First-principles data

tetragonal Ru2AgNi (No. 99)
functional: MACE-MPA-0 (machine-learned potential)
mean atomic volume: 14.1 Å3/atom

K3TaTe4 (I-43m)
functional: PET-OMat-S (machine-learned potential)
mean atomic volume: 40.4 Å3/atom

Se5S3 (P1), at 6 GPa
functional: LDA
mean atomic volume: 20.4 Å3/atom

LiH2PO3S (Cm)
functional: MACE-MPA-0 (machine-learned potential)
mean atomic volume: 12.3 Å3/atom

tetragonal SrRu2GeAs (No. 107)
functional: GGA-PBEsol
mean atomic volume: 18.6 Å3/atom

trigonal HfMoS3Te (No. 156), pressurized to 2 GPa
functional: HSE06+D3(BJ)
mean atomic volume: 19.0 Å3/atom

rhombohedral KNbO3 (R3m), +0.8% biaxial strain in the (11-20) plane
functional: PET-OMat-S+D3(BJ) (machine-learned potential)
mean atomic volume: 13.5 Å3/atom
experiment: unstrained KNbO3 (P4mm): volume = 12.98 Å³/atom (diffraction)

orthorhombic VFe2 (No. 71)
functional: MACE-MPA-0 (machine-learned potential)
mean atomic volume: 12.1 Å3/atom

orthorhombic HgZn3SeTe3 (No. 38)
functional: r2SCAN+D4+SOC
mean atomic volume: 28.3 Å3/atom

orthorhombic CdBe3S3Se (No. 25), +1.5% strain applied along the [100] axis
functional: GGA-PBEsol
mean atomic volume: 17.3 Å3/atom

hexagonal HfTe2 (No. 186), pressurized to 4.5 GPa
functional: HSE06+D3(BJ)
mean atomic volume: 25.9 Å3/atom

MgRuO4Cl (C2/m)
functional: SevenNet-l3i5 (machine-learned potential)
mean atomic volume: 19.0 Å3/atom